crystal & space group & theory & calculated energy band gap [eV] & measured \\
\hline
Mg2SeS & P-4m2 & r2SCANh & 4.03 & - \\
MgAs2O6 & P-31m & r2SCAN+U & 4.05 & - \\
SrPd6Al4 & P-6m2 & r2SCAN & 0.00 & - \\
1T-ZrSe2 & P-3m1 & DD-RSH-CAM with spin-orbit coupling & 0.84 & band gap 1.12 eV (single crystal, optical absorption) \\